Compound & Symmetry & measured & Method & Calculated electronic band gap [eV] \\
\hline
FeVW6Se16 & Pmm2, no. 25 & - & r2SCAN+rVV10 & 0.00 \\
ordered Ga0.5Al1.5O3 & R3, no. 146 & Ga0.5Al1.5O3 (alloy, R-3c): band gap = 7.88 eV (film, XPS energy-loss onset) & DFT-HSE06 & 6.88 \\
NaGeP & P6_3mc, no. 186 & - & r2SCAN+rVV10 & 0.82 \\
Bi4Ge5HO14(BO3) & P1, no. 1 & - & r2SCANh & 4.67 \\
Ta6Mo5Pt & Immm, no. 71 & - & DFT-r2SCAN & 0.00 \\
Ba16OTe15 & Im-3m & - & r2SCAN+rVV10 & 1.83 \\
BiTaO4 & P2/c, no. 13 & BiTaO4 (P-1): band gap = 2.77 eV (powder, UV-visible diffuse reflectance) & G0W0 with spin-orbit coupling & 3.58 \\
Mg7Co2O9 & Cmmm, no. 65 & - & DFT-HSE06 & 4.43 \\